Simulation summary

We ran r²SCAN+rVV10 on cubic BCaIr3 (Pm-3m) and found that its density of states within about 0.2 eV of the Fermi energy is 0.364 states/eV per atom.
We ran rev-vdW-DF2 on cubic Ag4InSr (F-43m) (lattice fixed to that of SrPt4In) and found that its density of states within about 0.2 eV of the Fermi energy is 0.442 states/eV per atom.
We ran r2SCAN on rhombohedral BaCuLiSi (R3m) and found that its density of states within about 0.2 eV of the Fermi energy is 0.318 states/eV per atom, its Fermi velocity averaged over the Fermi surface is 4.937 10⁵ m/s, its direction-averaged Drude plasma frequency is 3.264 eV, its Drude plasma frequency for light polarized in the basal plane is 3.677 eV, its Drude plasma energy ħω_p along the c axis is 2.216 eV and its orientationally averaged ρλ figure of merit is 25.63 10⁻¹⁶ Ω m².
When BaAuSi (Pmma) (on the lattice of SrAuSi) is calculated with LDA (remark: doubtful), the density of states within about 0.2 eV of the Fermi energy is 0.380 states/eV per atom.
When D022 VPt3 (I4/mmm) (-0.75% uniaxial strain along [110]) is calculated with SOGGA11, the density of states within about 0.2 eV of the Fermi energy is 1.006 states/eV per atom, the Fermi velocity averaged over the Fermi surface is 2.893 10⁵ m/s, the highest spin magnetic moment among all atomic sites is 0.001 Bohr magnetons, the energy relative to the unstrained structure is 0.974 meV/atom and the uniaxial normal stress (compression negative) is -2.632 GPa. Experimentally, unstrained VPt3 (phase not stated) has an ordered moment of 1 μB (for V, 1.7 K, atomically ordered).
We ran rev-vdW-DF2 on orthorhombic NbPd2 (Immm) and found that its density of states within about 0.2 eV of the Fermi energy is 0.626 states/eV per atom and its Fermi velocity averaged over the Fermi surface is 5.401 10⁵ m/s.
We ran AM05 on rhombohedral CuPdSr2 (R3m) (-1% (11-20) biaxial strain) and found that its density of states within about 0.2 eV of the Fermi energy is 0.660 states/eV per atom and its Fermi velocity averaged over the Fermi surface is 4.659 10⁵ m/s.
We ran PBEsol on rhombohedral FeLaO3 (R-3c) (-2.4% (0001) biaxial strain) and found that its density of states within about 0.2 eV of the Fermi energy is 0.552 states/eV per atom, its spin polarisation near the Fermi level is -61.71 % and its highest spin magnetic moment among all atomic sites is 2.287 Bohr magnetons. In experiments on unstrained FeLaO3 (orthorhombic perovskite, Pnma), the ordered moment is 4.6 μB (for Fe).
We ran PBEsol+SOC on tetragonal AgFeNi (I4mm) (lattice fixed to that of FeRhNi) and found that its density of states within about 0.2 eV of the Fermi energy is 0.890 states/eV per atom, its highest spin magnetic moment among all atomic sites is 2.549 Bohr magnetons and its max. abs. orbital moment on a single atom is 0.063 Bohr magnetons.
We ran optPBE-vdW on tetragonal AlCuPt2 (I4/mmm) and found that its density of states within about 0.2 eV of the Fermi energy is 0.237 states/eV per atom, its Fermi velocity averaged over the Fermi surface is 9.723 10⁵ m/s and its energy per atom referenced to the P4/mmm structure is -10.60 meV/atom.
When hexagonal CuLuSi (P63mc) (+2% (0001) biaxial strain) is calculated with HSE06, the density of states within about 0.2 eV of the Fermi energy is 0.100 states/eV per atom, the energy relative to the unstrained structure is 8.425 meV/atom and the mean in-plane stress (negative in compression) is 3.895 GPa.
We ran vdW-DF-C09 on hexagonal Mo3NbRu4 (P-6m2) and found that its density of states within about 0.2 eV of the Fermi energy is 0.961 states/eV per atom.
We ran LDA+SOC on rhombohedral HfTe2 (R-3m) and found that its density of states within about 0.2 eV of the Fermi energy is 0.300 states/eV per atom.
We ran PBEsol on Lu2WMo (P4mm) (on the lattice of Sc2WMo) and found that its density of states within about 0.2 eV of the Fermi energy is 0.742 states/eV per atom, its Fermi velocity averaged over the Fermi surface is 3.939 10⁵ m/s, its direction-averaged Drude plasma frequency is 4.437 eV, its Drude plasma frequency for light polarized in the basal plane is 4.725 eV, its Drude plasma energy ħω_p along the c axis is 3.796 eV and its orientationally averaged ρλ figure of merit is 11.82 10⁻¹⁶ Ω m².
When Ti5Zr (P-62m) (on the lattice of Ti5Ta) is calculated with PBEsol, the density of states within about 0.2 eV of the Fermi energy is 1.108 states/eV per atom.
When orthorhombic GePb (Pmma) (lattice fixed to that of SnGe) is calculated with r2SCAN, the density of states within about 0.2 eV of the Fermi energy is 0.179 states/eV per atom and the Fermi velocity averaged over the Fermi surface is 5.219 10⁵ m/s.